DFT results

Task: estimate the PBEsol result for Sr2TiIrO6 (P4/mmm) (remark: without LO-TO splitting).
Answer: top optical phonon 798 cm-1

Q: What does r2SCAN+rVV10 give for monoclinic Mn<sub>2</sub>IrNi (C2/m)?
A: The net moment is 0.00 μB/atom.

Task: estimate the WC result for orthorhombic PdAg<sub>2</sub>ZnAl<sub>4</sub> (Amm2) (ε<sub>biax</sub> = +0.8% in the (010) plane).
Answer: density of states within about 0.2 eV of the Fermi level 0.256 states/eV per atom and mean in-plane stress, positive in tension 1.193 GPa

Q: What does PBEsol+D3(BJ) give for orthorhombic Al<sub>3</sub>PAs<sub>2</sub> (Imm2)?
A: The volume is 21.8 Å³/atom.

Task: estimate the PBEsol result for monoclinic LaLuO<sub>3</sub> (P2<sub>1</sub>/m) (ε<sub>biax</sub> = +2% in the (001) plane).
Answer: hole mass (harmonic mean over directions) 2.352 m_e, energy relative to the unstrained cell 3.413 meV/atom and mean in-plane stress, positive in tension 1.944 GPa

Task: estimate the r²SCAN result for orthorhombic Sb<sub>3</sub>Al<sub>3</sub>P<sub>5</sub>As (Pmm2) (with the lattice vectors of Ga<sub>3</sub>Al<sub>3</sub>P<sub>5</sub>As).
Answer: density of states within about 0.4 eV of the Fermi level 0.294 states/eV per atom

Q: What does GW (G0W0@PBE) give for cubic ZnO (F-43m)?
A: The computed band gap is 1.57 eV.
In the lab, it shows a band gap of 3.27 eV (zinc blende).

Task: estimate the MACE-MPA-0 (machine-learned potential) result for hexagonal Ru<sub>2</sub>Ge (P6<sub>3</sub>/mmc) (under an applied pressure of 4.5 GPa).
Answer: volume 13.9 Å³/atom

Q: What does PBE+D3(BJ) give for hexagonal ZrSSe (P6<sub>3</sub>mc)?
A: The volume is 22.9 Å³/atom.

Task: estimate the PBEsol result for tetragonal GeSiO<sub>4</sub> (I-4).
Answer: lowest optical phonon at the zone centre (negative if imaginary) 146.1 cm⁻¹, mean electronic relative permittivity 2.492, long-wavelength refractive index (mean over directions) 1.579 and birefringence (extraordinary less ordinary index) 0.012

Q: What does Tersoff (force field) give for trigonal SiGe (P3m1) (+3.6% [11-20] uniaxial strain, lateral dimensions fixed)?
A: The energy relative to the unstrained cell is 13.72 meV/atom and the uniaxial stress, positive in tension is 5.614 GPa.

Task: estimate the PBE result for cubic Sr<sub>2</sub>MgReO<sub>6</sub> (Fm-3m).
Answer: volume 12.6 Å³/atom
In experiments on Sr2MgReO6 (I4/mmm), the volume is 12.30 Å³/atom (diffraction).

Q: What does r²SCAN give for tetragonal KAlF<sub>4</sub> (I-4m2) (remark: doubtful)?
A: The hole mass (harmonic mean over directions) is 3.574 m_e.

Q: What does PBE give for monoclinic Zr<sub>2</sub>SnPtS<sub>8</sub> (C2/m) (C2/m-type order, 33% pairs of dissimilar atoms)?
A: The energy of formation is -0.92 eV/atom.

Q: What does r²SCAN give for trigonal In<sub>2</sub>GaAl<sub>3</sub>N<sub>6</sub> (P31m) ([0001] axis strained uniaxially by +2.4%)?
A: The hole mass (harmonic mean over directions) is 0.483 m_e.

Q: What does PBEsol give for trigonal Al<sub>2</sub>AsSb (P3m1) (-3% biaxial strain parallel to (0001), zero out-of-plane strain)?
A: The lowest optical phonon at the zone centre (negative if imaginary) is 45.57 cm⁻¹.